K4HgAs2 (R-3m): theory against experiment

Volume. Calculations give 38.75 Å³/atom with DFT-HSE06, 38.07 Å³/atom with DFT-r2SCAN, 37.83 Å³/atom with AM05, 34.88 Å³/atom with DFT (LDA), 39.28 Å³/atom with DFT-PBE, 38.11 Å³/atom with PET-MAD-S 1.6 (machine-learned potential), 38.53 Å³/atom with PBE+D3, 39.34 Å³/atom with revPBE, 35.65 Å³/atom with HSE06+D3, 37.18 Å³/atom with r2SCAN+rVV10, 37 Å³/atom with PET-MAD-S 1.6+D3(BJ) (machine-learned potential) and 37.3 Å³/atom with DFT-PBEsol. In the lab it is 37.93 Å³/atom (diffraction).

Lattice constant a. Calculations give 5.713 Å with DFT-PBEsol. In the lab it is 5.763 Å (diffraction).

Lattice constant c. Calculations give 27.71 Å with DFT-PBEsol. In the lab it is 27.696 Å (diffraction).